Computed values

[MACE-MPA-0 (machine-learned potential)] Cu3IrTi4 (space group #99): volume per atom = 15 Å³ per atom
[HSE06] Pd2CaAsP3 (space group #44): volume per atom = 20 Å³ per atom
[LDA] Al5CuTa2 (space group #123): volume per atom = 15 Å³ per atom
[HSE06] Ga2NSb (space group Pmc21), +2.4% uniaxial strain along [100]: volume per atom = 19 Å³ per atom
[r2SCAN] Au4Sc (space group #12): volume per atom = 18 Å³ per atom
[HISS] Al2InMn (space group #139) (remark: doubtful): volume per atom = 18 Å³ per atom
[BEEF-vdW] RuNbHfN3 (space group #149): volume per atom = 11 Å³ per atom
[r2SCAN] ZnSe (space group #59): volume per atom = 25 Å³ per atom; vs experiment: ZnSe (F-43m): volume = 22.55 Å³/atom (diffraction)